HfCoNiSi$_{2}$ (010) surface [C2/m], 7.4 Å slab by MACE-MPA-0 (machine-learned potential) → specific surface energy 2.2 J/m2
EuIn2As2 [P63/mmc], neutral As interstitial, 30-atom cell by PBEsol (remark: doubtful) → electronic DOS in a window of about ±0.4 eV centered on the Fermi energy 0.574 states/eV per atom, spin polarization around the Fermi energy 81.30 %
PtSeTe [P3m1], substitutional Fe impurity at the Pt site, 1 in every 9 substituted by PBE (remark: doubtful) → lattice constant a 3.925 Å, c-axis lattice parameter 5.233 Å, mean dopant–neighbour distance over the 6 closest atoms 2.497 Å, volume change per atom -1.544 %
Fe$_{3}$Co$_{2}$Pt [P2/m] by EAM (force field) (remark: without LO-TO splitting) → highest-frequency Γ mode without LO–TO splitting 312 cm^-1
SnGe [P3m1] by LDA → electronic DOS in a window of about ±0.4 eV centered on the Fermi energy 0.108 states/eV per atom
MgZnO2 [P3m1] by PBEsol → computed band gap E$_{g}$ 1.7 eV; vs measured: MgZnO2 (alloy, P63mc): band gap = 4.5 eV (film)
Be$_{4}$TiV [F$\bar{4}$3m], neutral Ti vacancy, supercell of 24 atoms by revPBE → electronic DOS in a window of about ±0.4 eV centered on the Fermi energy 0.694 states/eV per atom, spin polarization around the Fermi energy -24.02 %, total magnetic moment per cell 5.425 μB, maximum site-projected spin moment 0.921 μB
TiPt$_{2}$PdSi$_{4}$ [Pm], substitutional Sb impurity at the Si site (site 1 of 4), x_Sb = 6.25% by r²SCAN → electronic DOS in a window of about ±0.4 eV centered on the Fermi energy 0.467 states/eV per atom